Simulation summary

Se2F in C2/m by PET-MAD-S 1.6+D3(BJ) (machine-learned potential) => polycrystalline shear modulus in the Voigt-Reuss-Hill approximation 10.86 GPa, VRH Young's modulus 29.00 GPa, ν_VRH 0.335
Li2PbF6 in P-31m by DFT (r2SCAN) (remark: doubtful) => harmonic mean of the directional hole effective masses 5.561 mₑ
VZnAl2 in I-4m2 by optPBE-vdW => softest optical mode frequency at q = 0 (negative if unstable) 161.6 cm-1
CaPd2SiAs in I4mm by PET-OMat-S (machine-learned potential) => c44 38.07 GPa, ν_VRH 0.342, longitudinal sound velocity vl (polycrystalline) 4.707 km/s, transverse wave speed cT in a polycrystalline solid 2.305 km/s, elastic-constant Debye temperature TD 291.9 K
CsRbHCl in R3m, +1.6% biaxial strain in the (0001) plane by LC-ωPBE => atomic volume 35.7 Å3/atom
TaPt2 in Immm by rVV10 => electronic DOS in a window of about ±0.2 eV centered on the Fermi energy 0.578 states/eV per atom, average Fermi velocity 5.549 10⁵ m/s
Cs2KMoBrF5 in I4mm, ε_biax = +1.5% in the (001) plane by DFT (LDA) => total magnetic moment per atom 0.30 Bohr magnetons per atom
Mg2CdZn2Te5 in I-4m2 by r2SCAN+D4 => atomic volume 31.5 Å3/atom
Ti in P6/mmm, -2.4% uniaxial strain along [1-100] by GFN1-xTB (tight binding) => atomic volume 18.1 Å3/atom [measured: unstrained Ti (P63/mmc): volume 17.66 Å³/atom (diffraction)]
ScGaAl2N4 in P-42m, ε_biax = +1% in the (001) plane by SCAN+rVV10 => calculated band gap Eg 3.40 eV
ScTa2Ga4 in I4/mmm by MS2 => formation energy from the elements -0.43 eV atom⁻¹
NaBiSe2 in R3m by hybrid DFT (HSE06) (remark: doubtful: it includes the strain energy of another functional's geometry) => formation energy from the elements -0.76 eV atom⁻¹